DFT results

crystal, symmetry, system, functional, remark, theoretical band gap E_g [eV], measured
C3H12AlN, R3m, +3.6% biaxial strain in the (11-20) plane, HSE06+D3, -, 6.56, -
Mg2ZnO3, P21/m, -, HSE06 hybrid DFT, -, 3.78, -
orthorhombic ordered Hg0.25Zn0.75S, Amm2, Ima2-ordered, r2SCAN meta-GGA, -, 1.50, -
hexagonal NpP, P63/mmc, -, DFT (PBEsol), -, 0.00, -
triclinic C14H26PdO6, P-1, -, r2SCAN meta-GGA, -, 2.81, -
tetragonal Bi2O2Te, I4/mmm, -, HSE06 hybrid DFT, -, 0.36, -
C8H12, C2/c, -, HSE06+D3(BJ), -, 7.14, -
hexagonal BaIrGa2, P63/mmc, -, DFT-LDA, -, 0.00, -
monoclinic BaSnCuSe3, P21/m, (010) in-plane biaxial strain of -1%, HSE06 hybrid DFT, -, 0.00, -
tetragonal Hf5Zn4Al, P4/mmm, -, HSE06 hybrid DFT, -, 0.00, -
orthorhombic B6NP5, Pmm2, -, DFT (PBEsol), -, 0.74, -
rhombohedral In4Ga3P6Sb, R3m, in the In4Ga3As6Sb lattice, HISS+SOC, -, 0.00, -
triclinic MgCdCoAs2O8, P1, -, r2SCANh, -, 2.58, -
monoclinic C14H18Ag2Cl4N2, C2/m, (001) in-plane biaxial strain of +1.5%, r2SCAN+D3(BJ), -, 0.68, -
tetragonal Cr3FeS4, I-42m, -, TM, -, 0.00, -
monoclinic Co4AsP3S4, Cm, -, HSE06 hybrid DFT, doubtful, 0.99, -
MgHgZn2Te4, Amm2, -, HSE06 hybrid DFT, -, 1.35, -
pyrochlore Lu2V2O7, -, -, LAK, doubtful: the gap is so narrow that the bands may be crossed or inverted, 0.12, -
Ti3VC2P2, P-3m1, +3.6% uniaxial strain along [0001], r2SCAN-L, -, 0.00, -
trigonal BaIrAlO6, P312, -, HSE06 hybrid DFT, doubtful, 0.92, -
VCu8, I4/mmm, "+4.5% uniaxial strain along [001], other dimensions held", HSE06 hybrid DFT, not the ground state, 0.00, -
hexagonal TiRuSi, P-62m, -, HSE06 hybrid DFT, -, 0.00, -
hexagonal Na6CrS4, P63mc, -, HSE06 hybrid DFT, -, 1.63, -
RhPtNiGa, F-43m, -, r2SCAN meta-GGA, -, 0.00, -
orthorhombic Ta3O8, Pmma, "[010] axis strained by +1.5%, remaining dimensions unchanged", r2SCAN meta-GGA, -, 0.00, -
orthorhombic Co2Ag3Ru3, Amm2, -, DFT-LDA, -, 0.00, -
Mg2TlSbN4, Pmn21, on the lattice of Mg2InSbN4, HSE06 hybrid DFT, -, 1.88, -
CoNi4Fe3, I4/mmm, on the lattice of CoPt4Fe3, v2-sregTM, -, 0.00, -
monoclinic ZrCrSe4, P2/m, -, HSE06 hybrid DFT, -, 0.00, -
orthorhombic NiPdGe2O8, Imm2, -, HSE06 hybrid DFT, doubtful, 1.22, -
PbCd2STe2, Imm2, -, HSE06 hybrid DFT, -, 1.65, -
chalcopyrite AgAlS2, I-42d, under +3% shear between [110] and [001], evGW0@r2SCAN, -, 3.40, "AgAlS2 (I-42d): band gap 3.19 eV (the energy of the direct band-edge exciton, at 300 K, by thermoreflectance spectroscopy, on a single crystal)"